Calculated properties

At the SevenNet-0 (machine-learned potential) level, MoSi2-type Au2Al in I4/mmm (at a pressure of 4 GPa) shows a V/N of 16.5 Å3/atom.
When SnSb (Fm-3m) is measured, the volume is 28.79 Å³/atom (diffraction). According to LDA, rock-salt SnSb has a V/N of 27.5 Å3/atom.
According to PET-OMat-S (machine-learned potential), PbCdS2 in P3m1 (at 1 GPa) has a V/N of 30.1 Å3/atom.
According to PBEsol, SrCdSnH2 in P3m1 has a V/N of 18.4 Å3/atom.
According to PBE+D3(BJ), Bi3SbSeTe5 in Pm (-0.8% uniaxial strain along [100]) has a V/N of 32.2 Å3/atom.
At the PBEsol level, Li2CuSb in F-43m (-1% (001) biaxial strain) shows a V/N of 15.2 Å3/atom.
According to LDA, PbGeO2 in P4/nmm has a V/N of 15.9 Å3/atom.
At the PBE+D3(BJ) level, ZnSiN2 in P-6m2 shows a V/N of 11.5 Å3/atom.
According to rigid-ion Morse (force field), Ti3ZrO8 in Pm has a V/N of 17.8 Å3/atom.
According to PBEsol, Sr2MgReS6 in Fm-3m (started as Fm-3m) has a V/N of 21.4 Å3/atom.
According to PBEsol, SrCaNi4As4 in C2/m (+1% strain applied along the [100] axis) has a V/N of 16.7 Å3/atom.
In experiments on K2PdBr4 (P4/mmm), the volume is 33.79 Å³/atom (diffraction). According to PW91, K2PdBr4 in I4/mmm has a V/N of 32.8 Å3/atom.
According to PET-OMat-S (machine-learned potential), Hf2WGeO8 in P2 has a V/N of 14.3 Å3/atom.
At the PET-MAD-S 1.6 (machine-learned potential) level, GeSi3 in R3m shows a V/N of 20.8 Å3/atom.
According to GFN1-xTB (tight binding), SnSi2 in C2/m has a V/N of 23.7 Å3/atom.
Experimentally, PdCu (Pm-3m) has a volume of 13.34 Å³/atom (diffraction). At the PBE level, beta-PdCu shows a V/N of 13.7 Å3/atom.
According to LDA, AgCu2Al3 in P2/m has a V/N of 13.8 Å3/atom.
According to MACE-MPA-0 (machine-learned potential), Mg2Sn2S3Se in Pm has a V/N of 22.4 Å3/atom.
According to rev-vdW-DF2, Mo2Sn3S10 in C2/m (-1.2% strain applied along the [010] axis) has a V/N of 21.1 Å3/atom.
According to PBEsol, ZrMoPt4Si6 in Pm (+0.75% uniaxial strain along [001]) has a V/N of 15.3 Å3/atom.
At the r²SCAN level, InGa2Sb2As in P3m1 (at a pressure of 6 GPa) shows a V/N of 26.3 Å3/atom.
In the lab, Au3In (Pmmn) shows a volume of 17.98 Å³/atom (diffraction). At the r²SCAN level, Au3In in Pm-3m shows a V/N of 18.4 Å3/atom.
According to r²SCAN, GeSi2 in Imm2 (at a pressure of 0.5 GPa) has a V/N of 20.8 Å3/atom.
According to PBE+U, MnCu2V2O8 in P-1 has a V/N of 14.2 Å3/atom.
As measured, unstrained V3Sn (Pm-3n) has a volume of 15.39 Å³/atom (diffraction). According to PET-OMat-S (machine-learned potential), A15 V3Sn in Pm-3n (+0.5% biaxial strain in the (001) plane) has a V/N of 15.3 Å3/atom.
According to PBE+U, NaNi3F7 in Imma has a V/N of 12.0 Å3/atom.
At the PBEsol level, YAl3In2N6 in P3m1 shows a V/N of 10.7 Å3/atom.
According to PBEsol, PbTiO2S in P4mm has a V/N of 16.4 Å3/atom.
According to EAM (force field), WMoAl10 in P312 (at a pressure of 16 GPa) has a V/N of 14.7 Å3/atom.
At the r²SCAN level, LaPb2TaO6 in Fm-3m shows a V/N of 16.0 Å3/atom.
At the PBEsol level, GeSi5 in P3m1 shows a V/N of 20.6 Å3/atom.
According to PET-OMat-S+D3(BJ) (machine-learned potential), Hg4SSeTe2 in Pm has a V/N of 31.4 Å3/atom.